HSE06 hybrid DFT predicts that rhombohedral HgS2Se3Zn4 (R3m, rhombohedral) ((10-10) plane strained biaxially by -0.8%) has a calculated lowest direct band-gap energy E_dir of 1.856 eV, an E(ε) − E(0) of 1.126 meV atom⁻¹ and a ⟨σ_∥⟩ (tension positive) of -0.897 GPa.
evGW0@r²SCAN predicts that orthorhombic Ge2SeTe (Pmn21, orthorhombic) ((010) plane strained biaxially by -1.2%) has a calculated lowest direct band-gap energy E_dir of 0.913 eV.
HSE06 hybrid DFT predicts that orthorhombic F7GaRbSc (Amm2, orthorhombic) has a calculated lowest direct band-gap energy E_dir of 7.178 eV.
B3LYP gives Ni2In-type strontium fluoride (under 3 GPa) a calculated lowest direct band-gap energy E_dir of 8.710 eV and a median photon energy hν for optical transitions of 16.33 eV.
B1WC predicts that cubic silver tetracyanoborate (P-43m, cubic) (under 3 GPa) has a calculated lowest direct band-gap energy E_dir of 5.825 eV.
CAM-B3LYP gives monoclinic Ba2BiO6Ta (C2/m, monoclinic) ((010) plane strained biaxially by +1.5%) a calculated lowest direct band-gap energy E_dir of 6.462 eV. Experiment gives Ba2BiO6Ta (R-3) a band gap of 3.2 eV (film, 40 nm, optical absorption).
B3LYP gives trigonal Cd4Hg2S3Se3 (P3m1, trigonal) ((0001) plane strained biaxially by -0.8%) a calculated lowest direct band-gap energy E_dir of 1.245 eV.
r2SCAN meta-GGA gives Mg2C (Fm-3m) (+2% uniaxial strain along [111], other dimensions held) a calculated lowest direct band-gap energy E_dir of 1.812 eV.
HSE06 hybrid DFT gives orthorhombic MoO8Ta2 (Cmmm, orthorhombic) a calculated lowest direct band-gap energy E_dir of 1.370 eV.
r²SCAN+D3(BJ) gives trigonal Al2Cd2S2Se3 (P-3m1, trigonal) (fixed Mg2Al2S2Se3 cell) a calculated lowest direct band-gap energy E_dir of 1.486 eV.
DD-r²SCANH predicts that monoclinic C28H16N2 (C2/c, monoclinic) (+3.6% shear deformation between [010] and [001]) (remark: doubtful: the k-mesh, or the interpolation on it, may be too coarse) has a calculated lowest direct band-gap energy E_dir of 2.796 eV.
r²SCAN+D3(BJ) predicts that monoclinic HfS6Zr (Pm, monoclinic) has a calculated lowest direct band-gap energy E_dir of 1.497 eV.
r2SCAN meta-GGA predicts that triclinic Fe4SSb4Se3 (P1, triclinic) (under 5 GPa) has a calculated lowest direct band-gap energy E_dir of 0.834 eV.
HSE06 hybrid DFT gives trigonal CHf2N4 (P-3m1, trigonal) ((0001) plane strained biaxially by +3%) a calculated lowest direct band-gap energy E_dir of 3.543 eV, a hole eff. mass (directional harmonic avg.) of 1.005 m0 and a ⟨σ_∥⟩ (tension positive) of 8.603 GPa.
r²SCAN50 gives monoclinic Cd4Mg3S2Te6Zn (Cm, monoclinic) a calculated lowest direct band-gap energy E_dir of 3.953 eV.
HSE06 hybrid DFT predicts that rhombohedral B2O6SiZn (R-3, rhombohedral) has a calculated lowest direct band-gap energy E_dir of 7.343 eV.